DFT results

[HSE06] Pt4Cu3Al3 (space group P3m1): theoretical bandgap = 0.00 eV
[LDA] Pb2Sn2SSe3 (space group P4mm), (110) surface, 9.0 Å film: E_vac − E_CBM = 3.96 eV
[HSE06] Y2Sc3In3N8 (space group Cmm2), neutral nitrogen vacancy (V_N) (next to 3 In, 1 Sc and 2 Y), simulation box of 32 atoms: theoretical width of the largest electronic gap close to E_F = 1.411 eV, theoretical gap between the highest occupied and lowest unoccupied levels = 0.000 eV
[r²SCAN+rVV10] Cu2ZnO4 (space group R3m), neutral oxygen vacancy (V_O) (site 1 of 4), 28-atom supercell, elemental reference states: ΔE_f = 0.58 eV
[HSE06] Nb5Te4 (space group I4/m), Ge substituting for Nb (12-fold site), 1 in 15 (remark: doubtful: the cells may differ in a second way, such as a distortion that only some of them made, so their differences needn't come from the stated change): DOS within ~0.4 eV of E_F = 0.196 states/eV per atom
[MACE-MPA-0 (machine-learned potential)] SnO2 (space group Fd-3m): volume = 15.4 Å³ per atom [expt.: SnO2 (P42/mnm): volume 11.91 Å³/atom (diffraction)]
[v2-sregTM] ordered AlP0.4Sb0.6 (space group I-4m2), neutral aluminum vacancy (V_Al) (site 2 of 3), simulation box of 50 atoms: net spin magnetic moment per cell = 1.086 Bohr magnetons, max. atomic spin moment m_s = 0.072 Bohr magnetons
[GAM] Ir3PtGe4 (space group Pm), copper atom occupying an iridium lattice site (Cu_Ir) (site 1 of 3), site fraction 1/12: DOS within ~0.4 eV of E_F = 0.257 states/eV per atom
[PET-OMAD-S (machine-learned potential)] Sn3GeSe4 (space group Pm), Bi substituting for Se (site 1 of 4), 1 in 16 (remark: doubtful: it includes the strain energy of another functional's geometry): substitution energy E_sub = 1.29 eV
[r²SCAN] Hf2TiGa2 (space group P4/mbm), lead atom occupying a gallium lattice site (Pb_Ga), site fraction 1/12 (remark: doubtful): DOS within ~0.4 eV of E_F = 0.596 states/eV per atom, net spin magnetic moment per cell = 12.6 Bohr magnetons
[PET-OMAD-S (machine-learned potential)] YAuCuSi2 (space group I-4m2): bulk modulus K = 121 GPa
[GGA-PBEsol] AlB2-type VB2 (space group P6/mmm), lutetium atom occupying a vanadium lattice site (Lu_V), site fraction 1/8: lattice constant a = 3.006 angstrom, unit cell dimension c = 3.071 angstrom, average distance from the impurity site to the 12 nearest atoms = 2.368 angstrom, relative change in volume per atom = 4.508 %
[HSE06] Ta3Mo3C4 (space group P4mm): DOS within ~0.4 eV of E_F = 0.413 states/eV per atom
[r²SCAN+D3(BJ)] AgCu5(010) slab (space group Amm2), 5.3 Å thick (remark: doubtful): DOS within ~0.2 eV of E_F = 0.397 states/eV per atom
[HSE06] Co2FeAl (space group Fm-3m), silicon atom occupying an aluminum lattice site (Si_Al), site fraction 1/8 (remark: doubtful): DOS within ~0.4 eV of E_F = 0.262 states/eV per atom, spin polarization P close to the Fermi level = 1.34 %
[rMGGAC] RuAl2(101) slab (space group I4/mmm), 8.8 Å thick: work function φ = 4.41 eV
[MACE-MPA-0 (machine-learned potential)] In2GaPSb2 (space group P3m1): c44 = 19.19 GPa, Hill-averaged Poisson ratio = 0.306, Vickers hardness (empirical model) = 3.315 GPa, longitudinal wave speed c_L in a polycrystal = 3.896 km/s, polycrystalline transverse sound velocity = 2.059 km/s, Debye temperature from elastic constants = 218.9 K
[N12] In3Al2AsSb4 (space group C2), neutral In-on-Sb antisite (next to 1 Al and 3 In), 30-atom cell, from the pure elements (remark: doubtful: it includes the strain energy of another functional's geometry): ΔE_f = 1.90 eV
[PET-MAD-S 1.6+D3(BJ) (machine-learned potential)] SrBiBS4 (space group C2/m), (001) surface, 14.6 Å film: surface energy σ = 0.26 J m⁻²
[LDA] TaMn(110) slab (space group Pm-3m), 10.7 Å thick: work function φ = 4.89 eV
[GGA-PBEsol] Ti2TaZn6 (space group P6/mmm), (10-10) surface, 6.3 Å film: work function φ = 4.81 eV
[GGA-PBEsol] BaMn2Bi2 (space group I4/mmm), antimony atom occupying a bismuth lattice site (Sb_Bi), site fraction 1/10 (remark: not the ground state; doubtful: it relaxed to a cell whose proportions differ from the given one's by over 8%): DOS within ~0.4 eV of E_F = 0.830 states/eV per atom, spin polarization P close to the Fermi level = -39.42 %, net spin magnetic moment per cell = 38.59 Bohr magnetons, max. atomic spin moment m_s = 3.810 Bohr magnetons
[TASK] In2AlP3 (space group Cm), (010) surface, 6.1 Å film: VBM depth below vacuum = 5.62 eV
[r²SCAN] Cu3Nb2O8(010) slab (space group P-1), 4.8 Å thick (remark: not the ground state): E_vac − E_CBM = 7.09 eV